Calculated properties

| crystal | space group | functional | result | measured |
|---|---|---|---|---|
| Th-Os compound ThOs2 | P6_3/mmc | DFT (r2SCAN) | calculated density 17.85 g cm⁻³; formation energy ΔEcp relative to the most competing phases -54 meV/atom; cohesive energy Ec 7.65 eV atom⁻¹; N(EF) 0.86 per eV per atom | - |
| thulium zirconium oxide Tm2ZrO5 | Cmcm | r2SCAN0, of the electrons alone, at long wavelengths | double refraction 0.050; refractive index 1.818 | - |
| magnesium nickel oxide Mg4NiO5 | P-3m1 | r2SCAN+U | formation enthalpy -2.68 eV atom⁻¹ | - |
| pilsenite (Bi4Te3) | R-3m | rev-vdW-DF2 | net magnetization 0.00 Bohr magnetons per atom | - |
| Be2SiO4 | I-42m | DD-r2SCANH | energy by which the lowest direct gap exceeds the band gap with the DD-r2SCANH functional 0.35 eV | - |
| PaCoGe | F-43m | DFT (r2SCAN) | G-modulus 58 GPa; Young's modulus 155 GPa | - |
| AlSbTe | Pnma | rev-vdW-DF2 | calculated density 4.86 g cm⁻³; formation energy ΔEcp relative to the most competing phases 19 meV/atom | - |
| LiBiTe2 | Fd-3m | r2SCAN+rVV10 | calculated density 6.68 g cm⁻³; formation energy ΔEcp relative to the most competing phases 6 meV/atom; cohesive energy Ec 2.90 eV atom⁻¹ | - |
| Re12Tl3Rb6Cs3Te29Se | R3 | r2SCAN+rVV10 | atomic volume 36.0 A^3/atom | - |
| zirconium nitride ZrN | P6_3/mmc | r2SCAN, harmonic | lowest Γ-point optical phonon frequency (r2SCAN, negative if imaginary) 181 cm^-1; max. phonon frequency at q = 0 (r2SCAN, without NAC) 625 cm^-1; r2SCAN frequency of the softest cell-doubling mode (imaginary shown as negative) 122 cm^-1; r2SCAN most negative phonon frequency (0 if no imaginary modes) 0 cm^-1; highest phonon frequency calculated with r2SCAN 637 cm^-1; average phonon frequency (r2SCAN) 351 cm^-1 | - |
| Y3NTe3 | P2_1/c | AMSET without the carriers' screening of phonons (r2SCAN's bands fitted to HSE06's, with spin-orbit coupling) | fraction of hole scattering due to polar phonons in the pure crystal at 600 K 99 %; ratio of the maximum p-type power factor along the best axis to the worst-axis power factor at the same carrier concentration (AMSET, 600 K) 2.5; p-type PF_max (AMSET, best axis, 600 K) 4.8 μW/(cm K²); σ (p = 10¹⁹ cm⁻³, 600 K, AMSET) 27 S/cm; AMSET carrier mobility at a p-type doping level of 10¹⁹ cm⁻³ and T = 600 K 17 cm²/(V s) | - |
| AgMn2InSe4 | I-4 | hybrid DFT (HSE06) | theoretical minimum vertical gap between the valence and conduction bands 1.86 eV | - |
| ZrSiO4 | I4_1/amd | DFT (PBEsol) | formation enthalpy -3.22 eV atom⁻¹ | formation enthalpy = -2024 kJ/mol (298 K, NIST-JANAF thermochemical tables) |
| Zr-Nb compound ZrNb8 | R-3 | isotropic Eliashberg theory in r2SCAN | superconducting critical temperature Tc from the isotropic Eliashberg equations 20.9 K | - |
| HgZnSi2As4 | P2221 | HSEsol | theoretical minimum vertical gap between the valence and conduction bands 1.37 eV; theoretical band gap including spin-orbit coupling 1.29 eV; calculated density 5.81 g cm⁻³; formation energy ΔEcp relative to the most competing phases 10 meV/atom | - |
| TeSe | P4/nmm | r2SCAN+rVV10 | difference in reflectivity between polarization directions at a wavelength of 633 nm 38 points | - |